How well do first-principles methods describe SmS (Fm-3m)?

### Formation energy
| source | value | notes |
|---|---|---|
| PET-OMat (a learned potential that was trained on PBE), at its own relaxed structure and not DFT's | -2.017 eV/atom | calculated |
| MACE-MPA-0 (a learned potential that was trained on PBE), at its own relaxed structure and not DFT's | -2.028 eV/atom | calculated |
| MACE-MPA-0 (machine-learned potential) | -2.036 eV/atom | calculated |
| PBEsol | -2.259 eV/atom | calculated |
| PBE | -2.032 eV/atom | calculated |
| r2SCAN | -2.312 eV/atom | calculated |
| measured | -103.2 kcal/mol, or -2.238 eV/atom | formation enthalpy, 298 K |

### Young's modulus
| source | value | notes |
|---|---|---|
| PBEsol | 116 GPa | calculated |
| measured | 88.18 GPa | NaCl type, polycrystal |
| measured | 83 GPa | piezoelectric ultrasonic composite oscillator |

### Band gap
| source | value | notes |
|---|---|---|
| r2SCAN+rVV10 | 0.00 eV | calculated |
| WC | 0.00 eV | calculated |
| PBEsol | 0.00 eV | calculated |
| SCAN | 0.00 eV | calculated |
| HSE03 | 0.00 eV | calculated |
| revPBE | 0.00 eV | calculated |
| measured | 0.23 eV | - |
| measured | 0.09 eV | black phase, NaCl-type, single crystal, electrical resistivity |

### Density
| source | value | notes |
|---|---|---|
| PBE | 6.66 g/cm³ | calculated |
| r2SCAN | 6.67 g/cm³ | calculated |
| PBEsol | 6.584 g/cm³ | calculated |
| measured | 5.69 g/cm³ | - |

### Lattice constant a
| source | value | notes |
|---|---|---|
| PBEsol | 5.688 Å | calculated |
| measured | 5.955 Å | rock salt (black phase), single crystal, 300 K, single-crystal XRD |

### Volume
| source | value | notes |
|---|---|---|
| PET-OMat-S (machine-learned potential) | 22.71 Å³/atom | calculated |
| MACE-MPA-0 (machine-learned potential) | 22.79 Å³/atom | calculated |
| MACE-MPA-0 (a learned potential that was trained on PBE), at its own relaxed structure and not DFT's | 22.78 Å³/atom | calculated |
| r2SCAN | 22.71 Å³/atom | calculated |
| PET-OMat (a learned potential that was trained on PBE), at its own relaxed structure and not DFT's | 22.71 Å³/atom | calculated |
| PBE | 22.73 Å³/atom | calculated |
| PBEsol | 23 Å³/atom | calculated |
| measured | 23.15 Å³/atom | diffraction |